Simulation summary

| crystal | space group | case | functional | remark | calculated E_gap [eV] | measured |
|---|---|---|---|---|---|---|
| triclinic C52H46O4 | P-1 | P = 2 GPa | HSE06+D3(BJ) | - | 2.49 | - |
| monoclinic Cd1 Sn5 Te6 | C2/m | (001) biaxial strain, ε = +2% | BEEF-vdW | - | 0.00 | - |
| cubic Hg1 Ta3 | Pm-3n | - | DFT (PBEsol) | - | 0.00 | - |
| Y4P3 | R-3m | at 4 GPa | DFT (PBEsol) | - | 0.00 | - |
| Ba2YAuO6 | P4/mmm | P4/mmm order with 67% unlike pairs | DFT (PBEsol) | - | 0.00 | - |
| trigonal S2 Se2 Te2 W3 | P3m1 | P3m1 site ordering, fraction of unlike pairs = 4% | B1WC | - | 0.92 | - |
| monoclinic C6 Cl2 N2 S4 | P2_1/c | - | DD-PBE0 | - | 2.02 | - |
| tetragonal Cu2 Mg1 Te4 Ti1 | I-4 | - | DFT (r2SCAN) | - | 0.74 | - |
| orthorhombic Se5 Ta1 | Cmcm | - | mBEEF | - | 0.00 | - |
| tetragonal As1 Li2 S4 Tl1 | I-42m | (100) biaxial strain, ε = +1% | SCAN | - | 1.70 | - |
| Sn3SeTe2 | I4/mmm | at 4 GPa | HSE03 | - | 0.00 | - |
| cupric molybdate-III | - | - | hybrid DFT (HSE06) | not the ground state; doubtful | 2.72 | - |
| rhombohedral Cl6 La1 Li2 Rb1 | R-3 | - | DD-RSH-CAM | - | 8.97 | - |
| C6H18Cr2N12 | R-3 | -0.8% uniaxial strain along [1-100] | r²SCAN0 | - | 6.06 | - |
| monoclinic Ba1 Pd2 S4 | P2_1/m | (001) biaxial strain, ε = +0.8% | hybrid DFT (HSE06) | - | 1.75 | - |
| tetragonal Hg1 K2 Se4 Ti1 | I-42m | - | DFT (r2SCAN) | - | 1.81 | - |
| rhombohedral Bi1 Cs1 In1 K1 | R3m | P = 1.5 GPa | DFT (r2SCAN) | - | 0.65 | - |
| Cd5Hg2Te7 | R3m | - | r²SCAN+D4 | - | 0.42 | - |
| triclinic B1 Cs1 F2 H2 | P1 | - | hybrid DFT (HSE06) | - | 6.79 | - |
| LiCaLuF6 | P3 | +1.6% uniaxial strain along [1-100], other dimensions held | hybrid DFT (HSE06) | - | 10.13 | - |
| orthorhombic Ni1 Pt1 Si2 | Pmc2_1 | keeping the IrPtSi2 lattice | HISS | - | 0.00 | - |
| tetragonal Cs2 F5 K1 O1 Sn1 | I4mm | - | HSE12 | - | 5.22 | - |
| cubic Ir7 Zr1 | Fm-3m | -2% axial strain in the [110] direction | DFT (PBEsol) | - | 0.00 | - |
| rhombohedral CO2 (carbon dioxide) | R-3c | - | r²SCAN+rVV10 | - | 7.28 | - |
| tetragonal Ba1 Bi1 Cd1 F1 | P4/nmm | - | PBE0 | - | 1.55 | - |
| monoclinic C8H8I4 | P2_1/c | +1% axial strain in the [010] direction | HSE06+D3(BJ) | - | 3.48 | - |
| monoclinic ordered AlP0.4As0.4Sb0.2 | C2 | - | DFT (r2SCAN) | - | 1.62 | - |
| Na3PTe4 | Pmn21 | - | hybrid DFT (HSE06) | - | 1.66 | - |
| orthorhombic Al2 B2 Ru3 | Cmmm | - | optB88-vdW | - | 0.00 | - |
| rhombohedral Al2 Bi1 Sb1 | R-3m | - | optB88-vdW | - | 0.00 | - |
| rhombohedral ordered CdSe0.8Te0.2 | R3m | - | hybrid DFT (HSE06) | - | 0.87 | CdSe0.8Te0.2 (alloy, P63mc): band gap 1.56 eV (film, optical absorption) |
| BaMnFeP2O8 | R3 | - | DFT (r2SCAN) | not the ground state | 0.00 | - |